Computed values

| Crystal | Space group | observed | Functional | Remark | Mean atomic volume [A^3/atom] |
|---|---|---|---|---|---|
| orthorhombic cesium dihydrogen arsenate | Fdd2 | volume 15.72 Å³/atom (diffraction) | HSE06 hybrid DFT | - | 16.3 |
| monoclinic CdZn₂P₂ | C2/m | - | DFT (PBEsol) | - | 17.8 |
| monoclinic neodymium dioxide | C2/m | - | r2SCAN meta-GGA | - | 14.3 |
| Hf2Ge | I4/mcm | - | r2SCAN meta-GGA | - | 19.1 |
| orthorhombic ordered GaP₀.₆As₀.₄ | Imm2 | - | HSE06 hybrid DFT | - | 21.4 |
| tetragonal MgIrSn | P4/nmm | - | DFT (PBEsol) | - | 19.2 |
| orthorhombic V₅Cr | Cmmm | - | DFT (PBEsol) | - | 12.6 |
| tetragonal Ti₂Ru₄Ni₂AlSi₃ | I4mm | - | PET-OMat-S (machine-learned potential) | - | 13.0 |
| orthorhombic RbAuS₂ | Cmcm | - | HSE06 hybrid DFT | - | 35.0 |
| MgCd5Ga2 | Amm2 | - | PET-OMat-S (machine-learned potential) | doubtful: it relaxed to a cell whose proportions differ from the given one's by over 8% | 21.9 |
| orthorhombic Au₃Ga₂Al | Pmmn | - | DFT (PBEsol) | - | 16.8 |
| trigonal MgLaIr₂Ge₂ | P-3m1 | - | PET-MAD-S 1.6 (machine-learned potential) | - | 18.8 |